Calculated properties

According to HSE, Ir2Sn2SeS (space group Pc) (2 + 2 superlattice) has a ρ of 10.50 g cm⁻³, an average nearest-neighbor distance of 2.459 Å, a unit cell dimension a of 6.311 Å, a lattice constant b of 6.266 Å, a cell length c of 6.335 Å and a β (conventional cell) of 112.3 degrees.

At the MACE-MPA-0 (machine-learned potential) level, Co6Al5Ge (space group Cmmm) shows a volume of 11.6 Å³ per atom.

Measurements on LaCuSi (P63/mmc) find a volume of 21.41 Å³/atom (diffraction). At the MACE-MPA-0 (machine-learned potential) level, LaCuSi (space group P63/mmc) shows a volume of 21.7 Å³ per atom.

According to HSE, Fe3CuBi4Te4 (space group Pm) (remark: not the ground state; doubtful: it includes the strain energy of another functional's geometry) has an E_f of 0.03 eV per atom.

At the PET-OMat-S (machine-learned potential) level, MnCoFe2 (space group P4/mmm) (3 + 3 superlattice) shows a volume of 11.3 Å³ per atom.

According to HSE03, Ni3Pd3Cd2 (space group P-3m1) (2 + 2 superlattice) has a calculated band gap of 0.00 eV.

At the LAK level, Rb2Sn2AsBi (space group P3m1) shows a volume of 39.4 Å³ per atom.

At the rVV10 level, a sheet of BSe (two layers, parallel, Se over B) shows an E_vac − E_CBM of 3.28 eV.

According to GGA-PBEsol, Ti2W2Co2CuAg (space group Pm) (1 + 1 superlattice) has a mean Cu–neighbor distance (9 nearest neighbors) of 2.624 Å and a mean Ag–neighbor distance (9 nearest neighbors) of 2.675 Å.

At the MACE-MPA-0 (machine-learned potential) level, MoWV8 (space group P4/n) (2 + 2 superlattice) shows a bulk modulus of 208 GPa.

According to GGA-PBEsol, NbCrB3 (space group C2/m) (2 + 2 superlattice) has a N(E) within ~0.4 eV of E_F of 0.475 states/eV per atom, a near-E_F spin polarization of 2.76 % and a maximum atom-resolved spin moment of 1.082 μB.

At the r²SCAN-L level, Fe2Co4ZnSi (space group P4/nmm) (2 + 2 superlattice) (remark: doubtful: it includes the strain energy of another functional's geometry) shows an E_f of -0.24 eV per atom.

At the r²SCAN level, Zn2TeSe (space group I-42d) shows an electron band mass of 0.12 mₑ.

At the HSE level, Sc2Ru3Co (space group R-3m) shows a volume of 15.7 Å³ per atom.

According to DFT-LDA, HfNi4Hg (space group F-43m) (remark: doubtful: it includes the strain energy of another functional's geometry) has an E_f of -0.40 eV per atom.

At the DFT-LDA level, Ag2AuIn (space group P3m1) shows a Debye temperature Θ_D from the average sound velocity of 199.6 K.

At the r²SCAN level, Ti3Pt (space group Pm-3m) shows a unit cell dimension a of 4.011 Å, a ρ of 8.714 g cm⁻³, an average nearest-neighbor distance of 2.836 Å and a mean Ti–neighbor distance (12 nearest neighbors) of 2.836 Å.

At the GGA-PBEsol level, SrCaO2 (space group R-3m) (1 + 1 superlattice) shows a total (electronic + ionic) dielectric constant of 17.6.

At the MACE-MPA-0 (machine-learned potential) level, NaTmSe2 (space group R-3m) shows an E_f of -1.71 eV per atom.

According to HSE, Pd2B (space group Pnnm) has a Debye temperature Θ_D from the average sound velocity of 344.0 K.

According to GGA-PBEsol, Ti6GeSb (space group C2/m) (2 + 2 superlattice) has a N(E) within ~0.4 eV of E_F of 1.027 states/eV per atom.

At the r²SCAN level, SnPbSb2O4Cl2 (space group Amm2) shows a unit cell dimension a of 5.433 Å, a lattice constant b of 5.546 Å, a cell length c of 12.39 Å, a ρ of 6.263 g cm⁻³, an average nearest-neighbor distance of 2.378 Å and a mean Sb–neighbor distance (4 nearest neighbors) of 2.116 Å.

According to GGA-PBEsol, WCr5 (space group Cmmm) has a N(E) within ~0.4 eV of E_F of 0.762 states/eV per atom.

At the LDA (VWN) level, 1T-NbS2 shows a N(E) within ~0.4 eV of E_F of 0.531 states/eV per atom.

At the SCAN level, Rb2SrCaAs2 (space group P-4m2) shows an E_f of -0.95 eV per atom.

According to HSE, TaNb3Co2Ni2 (space group I4mm) (1 + 1 superlattice) has a volume of 14.1 Å³ per atom.

According to OFR2, TaNbGa (space group I4mm) has an E_f of -0.18 eV per atom.

At the r²SCAN+rVV10 level, TiMoSe2Te2 (space group P3m1) shows an E_f of -0.73 eV per atom.

In experiments on HgSe (F-43m), the volume is 28.07 Å³/atom (diffraction). According to DFT-LDA, rock-salt HgSe (space group Fm-3m) has a volume of 22.2 Å³ per atom.

According to TPSS, Ti3Ni (space group Pm-3n) has a N(E) within ~0.4 eV of E_F of 1.331 states/eV per atom.

According to PET-OMat-S (machine-learned potential), GdScCu4 (space group Pmna) (2 + 2 superlattice) has a bulk modulus of 86 GPa.

According to HSE, La2Au8InAg (space group P-4m2) (1 + 1 superlattice) has a volume of 20.9 Å³ per atom.